{"compound": "CaGaAlSe2S2", "space_group": "#4", "system": "+1.6% equibiaxial strain in (010), other strain components zero", "method": "PBEsol", "theoretical E_gap [eV]": 1.22}
{"compound": "Cd2ZnSe3", "space_group": "#36", "measured": "Cd2ZnSe3 (alloy, P63mc): band gap = 1.99 eV (295 K, photoluminescence)", "method": "HSE06", "theoretical E_gap [eV]": 1.75}